Calculated properties

| crystal | space group | case | theory | remark | result | experimental value |
|---|---|---|---|---|---|---|
| Li2Zn2PAs | R3m | - | PBE+U | doubtful | electron effective mass 0.11 m_0 | - |
| ZnMgO2(11-20) slab | R3m | 4.9 Å thick | PBE+D3(BJ) | doubtful: it includes the strain energy of another functional's geometry | surface energy γ 1.66 J/m² | - |
| Ti2CN(110) slab | P4/mmm | 10.6 Å thick | PBE | doubtful: it includes the strain energy of another functional's geometry | surface energy γ 1.36 J/m² | - |
| BAlAsSb | R3m | - | PBE | - | calculated band-gap energy 0.74 eV | - |
| BAs | P63/mmc | atomically thin sheet, 4-layer-thick film | rev-vdW-DF2 | doubtful | distance between the outermost atomic planes 11.11 Å | - |
| chalcopyrite InCuS2(110) slab | - | 5.9 Å thick | PBE+D3 | - | valence band maximum below the vacuum level 5.21 eV | InCuS2 (I-42d): ionisation energy = 5.05 eV |
| Al2W(100) slab | Cmmm | 5.5 Å thick | PET-OMat-S (machine-learned potential) | - | surface energy γ 1.71 J/m² | - |
| In2PAs(11-20) slab | P3m1 | 8.4 Å thick | PBE | - | EA 3.91 eV | - |
| 1T-HfS2 | P-3m1 | sheet, 3 layers | PBE0@PBE | - | calculated minimum direct energy gap 3.625 eV | - |
| CuPt-ordered Ga2AsSb(11-20) slab | - | 6.4 Å thick | LDA | doubtful: it includes the strain energy of another functional's geometry | surface energy γ 0.71 J/m² | - |
| InGa3As4 | R3m | Fe substituting for Ga (site 2 of 3), 1 in 12 | PBEsol | doubtful: the moment doesn't fit the electron count, so bands are partly filled on this k-mesh | net spin magnetization integrated over the cell 3.683 Bohr magnetons; highest spin magnetic moment among all atomic sites 2.868 Bohr magnetons | - |
| Ge2Si3 | C2/m | Ga-on-Si substitution (Ga_{Si}) (next to 4 Ge), sublattice concentration 1/18 | PBE | doubtful: it includes the strain energy of another functional's geometry | ΔE_sub 0.19 eV | - |
| L10 AuPd(110) slab | P4/mmm | 10.0 Å thick | PBEsol | - | average nearest-neighbor distance ⟨d_NN⟩ 2.788 Å; vertical distance between the film's topmost and bottommost nuclei 7.984 Å; shortest interatomic distance 2.771 Å | - |
| Al3Rh(110) slab | P4/mmm | 10.1 Å thick | LDA | doubtful: it includes the strain energy of another functional's geometry | surface energy γ 1.71 J/m² | - |
| NbCoPb | F-43m | (110) surface, 10.6 Å film | r2SCAN+rVV10 | doubtful: it includes the strain energy of another functional's geometry | surface energy γ 2.21 J/m² | - |
| In3P2As(100) slab | I-4m2 | 8.4 Å thick | PBE+D4 | - | EA 4.00 eV | - |
| Si3C(11-20) slab | R3m | 6.6 Å thick | PBE | - | work function 4.67 eV | - |
| AlB2-type YB2 | P6/mmm | - | LAK | - | electronic density of states near the Fermi level (within about 0.4 eV) 0.270 states/eV per atom | - |
| NiPdSi2(010) slab | Pmc21 | 17.5 Å thick | PBEsol | - | work function 4.38 eV | - |
| W3MoO12 | P4 | As substituting for O (site 6 of 6), 1 in 24 | PBEsol | doubtful: the moment doesn't fit the electron count, so bands are partly filled on this k-mesh | calculated HOMO-LUMO gap 0.000 eV | - |
| rhombohedral Bi2Se3 | R-3m | - | PBE+D3(BJ) | - | a 4.144 Å; lattice parameter c 28.42 Å; D_calc 7.716 g/cm^3; average nearest-neighbor distance ⟨d_NN⟩ 2.905 Å; avg. interlayer spacing 9.475 Å | a = 4.14, c = 28.701 Å (rhombohedral, 300 K, hexagonal setting, powder XRD), density = 7.702 g/cm³ (293 K) |
| AlBN2(010) slab | Cm | 5.3 Å thick | PBE | doubtful: it includes the strain energy of another functional's geometry | surface energy γ 1.70 J/m² | - |
| Si3CGe2 | P3m1 | - | LDA | - | atomic volume 17.0 Å^3/atom | - |
| MoRuN2 | Pnnm | (100) surface, 9.9 Å film | PBE | - | work function 4.78 eV | - |